First-principles data

When lanthanum scandate (#164) (at the lattice parameters of LaYO3) is calculated with HSE06, the calculated band gap is 4.66 eV. Experiment gives unstrained LaScO3 (Pnma) a band gap of 6.0 eV (onset of optical conductivity). When AgInPt3O8 (R3m) is calculated with PBE0@PBE, the calculated band gap is 3.19 eV.